DFT results

Within HSEsol, Sc3ZnAl2 (P4/mmm) (+1.5% biaxial strain in the (110) plane) (remark: without LO-TO splitting) is found to have a highest zone-center phonon frequency of 284 cm-1.

Within GGA-PBEsol, Mg8SeSTe6 (#6) (-2% [010] uniaxial strain) (remark: without LO-TO splitting) is found to have a highest zone-center phonon frequency of 318 cm-1.

SrLi2 (#191) was studied in r²SCAN (remark: without LO-TO splitting), where its highest zone-center phonon frequency equals 298 cm-1.

Within HSE, Nb2Ti3Mn (#166) (remark: without LO-TO splitting) is found to have a highest zone-center phonon frequency of 331 cm-1.

Li2HgSiS2Se2 (#5) was studied in GGA-PBEsol (remark: without LO-TO splitting), where its highest zone-center phonon frequency equals 513 cm-1.

PtSeTe (C2/m) (+0.75% shear strain between [010] and [001]) was studied in r2SCAN+D3(BJ) (remark: without LO-TO splitting), where its highest zone-center phonon frequency equals 214 cm-1.

Ga4In2PSb5 (#156) was studied in SG4 (remark: without LO-TO splitting), where its highest zone-center phonon frequency equals 334 cm-1.

Within HSE, SrLaAg2P2 (#164) (remark: without LO-TO splitting) is found to have a highest zone-center phonon frequency of 265 cm-1.

Within GGA-PBEsol, VSi2C3 (#156) (remark: without LO-TO splitting) is found to have a highest zone-center phonon frequency of 787 cm-1.

Within PET-OMat-S (machine-learned potential), Cu3Mn (R-3m) (remark: not the ground state; without LO-TO splitting) is found to have a highest zone-center phonon frequency of 272 cm-1.

zinc-blende SiGe (#216) (shear strain of +1.2% between the [001] and [110] directions) was studied in Tersoff (force field) (remark: without LO-TO splitting), where its highest zone-center phonon frequency equals 450 cm-1. When Si0.5Ge0.5 (diamond-type random alloy, Fd-3m) is measured, the highest zone-centre phonon is 490 cm⁻¹ (film, 300 K, Raman scattering).

Sc2AlN3 (#139) (at p = 3 GPa) was studied in r²SCAN (remark: without LO-TO splitting), where its highest zone-center phonon frequency equals 750 cm-1.

Within MACE-MPA-0 (machine-learned potential), Ti3Al5 (#47) (remark: without LO-TO splitting) is found to have a highest zone-center phonon frequency of 336 cm-1.

half-Heusler HfPtGe was studied in optB88-vdW (remark: without LO-TO splitting), where its highest zone-center phonon frequency equals 180 cm-1.

ScNi4Au (#216) (+3.6% [111] uniaxial strain) was studied in r²SCAN (remark: without LO-TO splitting), where its highest zone-center phonon frequency equals 354 cm-1.

Within optPBE-vdW, Ga3AlAs2Sb2 (#156) (remark: without LO-TO splitting) is found to have a highest zone-center phonon frequency of 335 cm-1.

Within optB88-vdW, TiPtS2Se2 (P3m1) (-3% uniaxial strain along [1-100]) (remark: without LO-TO splitting) is found to have a highest zone-center phonon frequency of 336 cm-1.

Ag5Al (#123) was studied in GGA-PBEsol (remark: without LO-TO splitting), where its highest zone-center phonon frequency equals 251 cm-1.

MgHgSn2P4 (#82) (+1.6% [001] uniaxial strain) was studied in GGA-PBEsol (remark: without LO-TO splitting), where its highest zone-center phonon frequency equals 361 cm-1.

MnFe2Pd3 (#123) (same cell size and shape as MnFe2Co3) was studied in HSE (remark: doubtful: the result may have an error that comes from the set-up or the analysis; without LO-TO splitting), where its highest zone-center phonon frequency equals 346 cm-1.

Ta7Pt (I4/mmm) was studied in GGA-PBEsol (remark: without LO-TO splitting), where its highest zone-center phonon frequency equals 189 cm-1.

Within PET-OMAD-S (machine-learned potential), NbTa2C2 (R-3m) (on the lattice of NbV2C2) (remark: without LO-TO splitting) is found to have a highest zone-center phonon frequency of 790 cm-1.

Within HSE06+D3, InSiTe3 (#162) (-2.4% [1-100] uniaxial strain) (remark: without LO-TO splitting) is found to have a highest zone-center phonon frequency of 501 cm-1.

Within LDA, YAgSn2S4 (#10) (remark: without LO-TO splitting) is found to have a highest zone-center phonon frequency of 285 cm-1.